Compound; Symmetry; Case; experiment; Theory; Result
ordered Sn0.2Si0.8C; R3m, rhombohedral; -1.6% uniaxial deformation along [0001]; -; PBE; "lattice parameter a 3.198 Å; c lattice constant 38.81 Å; density ρ 4.218 g/cm3; mean NN distance 1.895 Å; shortest Si–X distance (X in the first shell) 1.841 Å; distance from Si to its farthest first-shell neighbor 1.941 Å"
TaRuIrCo; Pmmm, orthorhombic; -; -; PBEsol; "lattice parameter a 3.761 Å; b-axis lattice constant 3.772 Å; c lattice constant 3.823 Å; density ρ 16.33 g/cm3; mean NN distance 2.663 Å"
Na2CoSnO4; C2/m, monoclinic; -; -; PBE; "lattice parameter a 10.99 Å; b-axis lattice constant 3.148 Å; c lattice constant 5.539 Å; density ρ 5.058 g/cm3; mean NN distance 2.189 Å; conventional unit-cell parameter β 99.83 deg"
Mo3Si5C8; P3m1; +1.5% biaxial strain in the (0001) plane; -; r2SCAN; "lattice parameter a 3.148 Å; c lattice constant 21.58 Å; density ρ 4.701 g/cm3; mean NN distance 1.932 Å; shortest Si–X distance (X in the first shell) 1.897 Å; distance from Si to its farthest first-shell neighbor 1.949 Å"
WTi2VS8; Cmm2, orthorhombic; +2.4% biaxial strain parallel to (001); -; r2SCAN; "lattice parameter a 8.391 Å; b-axis lattice constant 8.472 Å; c lattice constant 6.547 Å; density ρ 4.188 g/cm3; mean NN distance 2.340 Å; shortest Ti–X distance (X in the first shell) 2.355 Å"
TaNbO5; P21/m, monoclinic; -0.8% biaxial strain parallel to (001); -; PBE; "lattice parameter a 3.918 Å; b-axis lattice constant 3.825 Å; c lattice constant 13.16 Å; density ρ 5.960 g/cm3; mean NN distance 1.892 Å; shortest Nb–X distance (X in the first shell) 1.799 Å"
BaPbO2; Pma2, orthorhombic; +1% uniaxial deformation along [100]; -; rev-vdW-DF2; "lattice parameter a 5.294 Å; b-axis lattice constant 5.576 Å; c lattice constant 5.439 Å; density ρ 7.788 g/cm3; mean NN distance 2.355 Å; shortest O–X distance (X in the first shell) 2.246 Å"
CoCu; P-3m1; -; -; PBE; "lattice parameter a 2.518 Å; c lattice constant 8.327 Å; density ρ 8.897 g/cm3; mean NN distance 2.467 Å"
ordered Mg0.25Zn0.75O; Cm, monoclinic; +1.2% biaxial strain parallel to (100); -; PBEsol; "lattice parameter a 11.70 Å; b-axis lattice constant 3.289 Å; c lattice constant 5.668 Å; density ρ 4.950 g/cm3; mean NN distance 1.975 Å; shortest Zn–X distance (X in the first shell) 1.968 Å"
3R-molybdenum diselenide; -; -; "a = 3.292, c = 19.392 Å (3-layer polytype, powder); MoSe2 (P63/mmc): density 6.9 g/cm³"; PBE+D3(BJ); "lattice parameter a 3.284 Å; c lattice constant 18.98 Å; density ρ 7.135 g/cm3; mean NN distance 2.528 Å; shortest Se–X distance (X in the first shell) 2.527 Å; distance from Se to its farthest first-shell neighbor 2.529 Å"
ordered CdSe0.5Te0.5; P3m1, trigonal; +3% biaxial strain parallel to (0001); -; PBE; "lattice parameter a 4.668 Å; c lattice constant 7.248 Å; density ρ 5.237 g/cm3; mean NN distance 2.760 Å; shortest Cd–X distance (X in the first shell) 2.694 Å; distance from Cd to its farthest first-shell neighbor 2.875 Å"
PtCu3Sn4; P2/m; +1% biaxial strain in the (010) plane; -; PBE; "lattice parameter a 5.272 Å; b-axis lattice constant 4.167 Å; c lattice constant 7.263 Å; density ρ 8.957 g/cm3; mean NN distance 2.680 Å; shortest Sn–X distance (X in the first shell) 2.722 Å"
InGaSeTe; R3m; -1.2% biaxial strain in the (0001) plane; -; PBE+D3(BJ); "lattice parameter a 4.011 Å; c lattice constant 25.06 Å; density ρ 5.580 g/cm3; mean NN distance 2.639 Å; shortest Ga–X distance (X in the first shell) 2.617 Å; distance from Ga to its farthest first-shell neighbor 2.662 Å"
Cu6Zn; R-3m, rhombohedral; -1.5% biaxial strain parallel to (0001); -; PBEsol; "lattice parameter a 2.515 Å; c lattice constant 43.83 Å; density ρ 9.271 g/cm3; mean NN distance 2.515 Å; shortest Zn–X distance (X in the first shell) 2.515 Å; distance from Zn to its farthest first-shell neighbor 2.596 Å"
ordered GeS0.5Se0.5; R-3m, rhombohedral; -; -; PBE; "lattice parameter a 3.920 Å; c lattice constant 19.18 Å; density ρ 5.002 g/cm3; mean NN distance 2.752 Å"
Al4B2N3As3; P3m1, trigonal; -; -; rev-vdW-DF2; "lattice parameter a 2.977 Å; c lattice constant 21.29 Å; density ρ 4.026 g/cm3; mean NN distance 2.015 Å"
TiAl; P-6m2; -1% biaxial strain in the (0001) plane; unstrained TiAl (γ, P4/mmm): density 3.83 g/cm³; PBE; "lattice parameter a 2.854 Å; c lattice constant 4.673 Å; density ρ 3.771 g/cm3; mean NN distance 2.854 Å; shortest Ti–X distance (X in the first shell) 2.854 Å; distance from Ti to its farthest first-shell neighbor 2.859 Å"
C49 titanium disilicide; Cmcm, orthorhombic; -0.75% uniaxial deformation along [010]; "TiSi2 (Cmcm): a = 3.55, b = 13.49, c = 3.55 Å (film, X-ray diffraction, on the paper's own axes); unstrained TiSi2 (C49, Cmcm): density 3.9 g/cm³"; PBEsol; "lattice parameter a 3.523 Å; b-axis lattice constant 13.25 Å; c lattice constant 3.559 Å; density ρ 4.160 g/cm3; mean NN distance 2.487 Å; shortest Si–X distance (X in the first shell) 2.393 Å"
Sr2RuSnO6; I4/m; -; -; PBEsol; "lattice parameter a 5.580 Å; c lattice constant 8.107 Å; density ρ 6.461 g/cm3; mean NN distance 2.105 Å; shortest Sn–X distance (X in the first shell) 2.048 Å; distance from Sn to its farthest first-shell neighbor 2.072 Å"
BiNbSe4; -; sheet, -0.75% uniaxial strain in its plane, at right angles to a shortest lattice vector; -; LDA; "lattice parameter a 3.684 Å; b-axis lattice constant 6.804 Å; mean NN distance 2.609 Å; height difference Δz between the highest and lowest atoms 3.210 Å; shortest Bi–X distance (X in the first shell) 2.827 Å; distance from Bi to its farthest first-shell neighbor 2.830 Å"
BaPbSO6; F-43m, cubic; -; -; PBE; "lattice parameter a 8.290 Å; density ρ 5.510 g/cm3; mean NN distance 1.896 Å"
YScSi2O7; C2/m, monoclinic; -; -; PBE; "lattice parameter a 10.44 Å; b-axis lattice constant 8.765 Å; c lattice constant 6.756 Å; density ρ 3.648 g/cm3; mean NN distance 1.740 Å; conventional unit-cell parameter β 117.2 deg"
CdTeMoO6; P-421m, tetragonal; -; a = 5.284, c = 9.059 Å (powder X-ray diffraction), density 5.682 g/cm³ (tetragonal, X-ray density from lattice parameters); rev-vdW-DF2; "lattice parameter a 5.301 Å; c lattice constant 9.058 Å; density ρ 5.637 g/cm3; mean NN distance 1.880 Å; shortest Mo–X distance (X in the first shell) 1.730 Å; distance from Mo to its farthest first-shell neighbor 1.869 Å"
Sc2TaVO8; I-4; +3% biaxial strain in the (001) plane; -; r2SCAN; "lattice parameter a 5.083 Å; c lattice constant 10.31 Å; density ρ 5.605 g/cm3; mean NN distance 1.881 Å; shortest O–X distance (X in the first shell) 1.739 Å; distance from O to its farthest first-shell neighbor 2.219 Å"